MgBeC (F-43m, cubic) / GGA-PBE / density ρ 2.50 g/cm³ / E_coh 4.10 eV/atom
cubic Ag2O (Pn-3m) / r²SCAN+rVV10 / density ρ 7.28 g/cm³ / ΔE vs. competing phases 29 meV per atom / E_coh 3.19 eV/atom; vs observed: density = 7.14 g/cm³ (298 K), cohesive energy = 2.92 eV per atom (heats of formation)
Ni3SiO5 (P-31m, trigonal) / r²SCAN+U / ΔEf -1.72 eV/atom
Mn2CoCuAs2 (I-42d) / r²SCAN / maximum magnetic moment on an individual atom 3.80 μ_B / saturation magnetisation μ_0M_s 1.03 T / abs(P(EF)) 97 % / magnetic energy difference ΔE = E_other − EFM (lowest-energy other order) 151 meV per magnetic atom
SrBe2P2 (I4/mmm) / r²SCAN / volume 16.8 Å^3/atom
Zr5CdPb3 (P63/mcm) / r²SCAN / volume 22.7 Å^3/atom
BaHgSn (P63/mmc, hexagonal), compare: mixture / LDA against the same mixture / LDA decomposition energy (compound minus competing-phase mixture) -11 meV per atom
CuZr3S6 (R-3, rhombohedral) / r²SCAN / density ρ 4.33 g/cm³ / ΔE vs. competing phases 50 meV per atom / E_coh 5.44 eV/atom / total DOS at the Fermi energy 0.31 per eV per atom
RbAgHgTe2 (I-4m2) / r²SCAN+rVV10 / volume 31.5 Å^3/atom
NbCoGe (Pnma, orthorhombic) / r²SCAN (remark: the magnetic order is undecided) / net magnetic moment μ 0.00 Bohr magnetons per atom
CrAsO4 (Cmmm, orthorhombic) / r²SCAN+U / compression modulus 241 GPa
LaZrAs (I4/mmm, tetragonal), NM calculation / r²SCAN / compression modulus 78 GPa
La2Se3 (P-3m1, trigonal) / HSE / computed lowest direct bandgap 2.59 eV; vs observed: La2Se3 (I-43d): band gap = 2.3 eV
Pd3BrCl5 (P-1) / r²SCAN+rVV10 / volume 23.4 Å^3/atom
ScRe2Si2 (Pmmn, orthorhombic) / r²SCAN / density ρ 9.77 g/cm³ / E_coh 5.90 eV/atom / total DOS at the Fermi energy 0.537 per eV per atom
Ba3CoFe2O9 (R-3m) / r²SCAN / density ρ 6.30 g/cm³ / E_coh 5.23 eV/atom / total DOS at the Fermi energy 0.21 per eV per atom
CsNaFe2O4 (R-3, rhombohedral) / r²SCAN+U / density ρ 4.05 g/cm³ / ΔE vs. competing phases 84 meV per atom
BaTiS3 (C2221, orthorhombic) / r²SCAN / net magnetic moment μ 0.00 Bohr magnetons per atom
Cs2NiSbAs (Amm2, orthorhombic) / r²SCAN / net magnetic moment μ 0.00 Bohr magnetons per atom
RaSrHf2O6 (P4/mmm, tetragonal) / HSE / computed lowest direct bandgap 5.45 eV
K2TiF6 (Fm-3m, cubic) / r²SCAN, harmonic / softest optical mode frequency at the Γ point (r2SCAN, negative for an unstable mode) -32 cm^-1 / highest optical phonon frequency at the Gamma point calculated with r2SCAN without LO/TO splitting 608 cm^-1 / min. cell-doubling phonon freq. (r2SCAN, imaginary as negative) -28 cm^-1 / frequency of the most unstable phonon mode from r2SCAN (negative, or 0 if all modes are stable) -32 cm^-1 / maximum phonon energy ħω_max (r²SCAN) 677 cm^-1; vs observed: K2TiF6 (trigonal, P-3m1): highest zone-centre phonon = 614 cm⁻¹ (powder, Raman and INS)
MgCo(TeO3)2 (Pmc21, orthorhombic) / r²SCAN+U / ΔEf -1.59 eV/atom
IrPtB2 (P-6m2) / r²SCAN / density ρ 15.06 g/cm³ / E_coh 6.41 eV/atom / total DOS at the Fermi energy 0.242 per eV per atom
YCoAl2 (Cmcm, orthorhombic) / GGA-PBE / density ρ 4.71 g/cm³ / ΔE vs. competing phases -23 meV per atom / E_coh 4.56 eV/atom / total DOS at the Fermi energy 0.82 per eV per atom
CsAlF4 (P-62m) / r²SCAN+rVV10 / ΔEf -3.70 eV/atom
Fe2O3 (P3121, trigonal) / r²SCAN+U / density ρ 3.66 g/cm³ / ΔE vs. competing phases 162 meV per atom; vs observed: Fe2O3 (haematite, R-3c): density = 5.3 g/cm³ (specific gravity)
UO2F (P21/m, monoclinic) / r²SCAN+rVV10 / density ρ 8.42 g/cm³ / ΔE vs. competing phases 7 meV per atom / E_coh 6.77 eV/atom
TlAgTe (P-62m) / GGA-PBE / net magnetic moment μ 0.00 Bohr magnetons per atom
V3AsTe3 (P63/m, hexagonal) / r²SCAN / ΔEf -0.56 eV/atom
Cs2Tl(BF4)3 (P-4m2, tetragonal) / GGA-PBE / net magnetic moment μ 0.00 Bohr magnetons per atom
LiPO3 (Pbcn) / G0W0@r²SCAN / computed smallest vertical QP gap minus fundamental QP gap (G₀W₀ without e–h interaction) 0.00 eV
Ca3LuCu (Cmcm, orthorhombic) / r²SCAN / ΔEf -0.07 eV/atom